DFT results

* trigonal Ru2Pt (P-3m1, #164): PET-OMat-S (machine-learned potential) V/N 14.4 Å^3/atom
* orthorhombic ZnTe (zinc telluride) (Cmcm, #63): PBEsol V/N 22.9 Å^3/atom [experimental value: ZnTe (F-43m): volume = 28.08 Å³/atom (diffraction)]
* trigonal ordered In0.75Al0.25N (P3m1, #156): PBE V/N 14.7 Å^3/atom
* WReSe4 (P-6m2), at 2 GPa: PBE+D3(BJ) V/N 18.9 Å^3/atom
* Ta3Nb2C5 (R-3m): PBEsol V/N 11.0 Å^3/atom
* orthorhombic In2BN2As (Imm2, #44): PBEsol V/N 14.7 Å^3/atom
* rhombohedral CoRuMo4 (R-3m, #166), P = 3 GPa: PET-OMat-S (machine-learned potential) V/N 16.2 Å^3/atom
* hexagonal ordered Na0.5Li0.5Te (P6_3/mmc, #194): r2SCAN V/N 28.7 Å^3/atom
* tetragonal ordered Ge0.5Si0.5S2 (I-4, #82): PBEsol V/N 22.5 Å^3/atom
* AgCd2AlS4 (Pmn21), +2% biaxial strain in the (001) plane: PBEsol V/N 23.2 Å^3/atom
* SnCSi6 (P-42m), +2.25% uniaxial strain along [001]: PBE V/N 19.2 Å^3/atom
* monoclinic ordered AlSe0.25S0.75 (Pm, #6): r2SCAN V/N 24.0 Å^3/atom
* Fe5Co3Ni2 (P4/mmm): PBEsol V/N 11.0 Å^3/atom
* chalcopyrite magnesium silicon nitride: vdW-DF-cx V/N 10.9 Å^3/atom
* 24R-silicon carbide, P = 3 GPa: Vashishta (force field) V/N 10.2 Å^3/atom [experimental value: SiC (24-layer polytype, R3m) at ambient pressure: volume = 10.37 Å³/atom (diffraction)]
* Mg3Zn2O5 (R-3m), at 4 GPa: PBE V/N 9.6 Å^3/atom